- Ag2Pt2O7 [Fd-3m]: r²SCAN magnetic moment per atom 0.1 Bohr magnetons per atom
- RbAuBr4 [P21/c]: r²SCAN V/N 35 Å³/atom; vs expt.: volume 33.87 Å³/atom (diffraction)
- orthorhombic Rb2CO3 [Cmcm, no. 63]: r²SCAN V/N 32 Å³/atom; vs expt.: Rb2CO3 (P21/c): volume 17.98 Å³/atom (diffraction)
- triclinic MgV3O6 [P1, no. 1], element: V: PBEsol+U+V mean Hubbard parameter U from linear-response calculations 6.26 eV, metal–ligand Hubbard ⟨V⟩ (LR) 1.18 eV, d-state share of the valence band edge calculated with PBEsol+U+V 48 %
- U2RuN2 [I4/mmm]: r²SCAN calculated electronic band gap 0.0 eV
- monoclinic MnFeIn2O6 [Pc, no. 7]: r2SCAN+U V/N 11 Å³/atom
- orthorhombic AgAlTe2 [Pna2_1, no. 33]: r²SCAN V/N 31 Å³/atom; vs expt.: AgAlTe2 (I-42d): volume 29.31 Å³/atom (diffraction)
- TlAcO3 [Pnma]: r²SCAN density 9.98 g/cc, energy relative to competing phases -1 meV/atom, E_coh 5.05 eV atom⁻¹
- tetragonal BaHgAsF [P4/nmm, no. 129]: r²SCAN density 7.65 g/cc, energy relative to competing phases 26 meV/atom, E_coh 3.48 eV atom⁻¹, DOS at E_F 0.07 per eV per atom
- cubic Hf3AuO [Pm-3m, no. 221]: PBE magnetic moment per atom 0.0 Bohr magnetons per atom
- Na2CdSe2 [Cc]: r²SCAN magnetic moment per atom 0.0 Bohr magnetons per atom
- tetragonal EuOs2Si2 [I4/mmm, no. 139]: r²SCAN shear modulus 83 GPa, Young's modulus of elasticity 205 GPa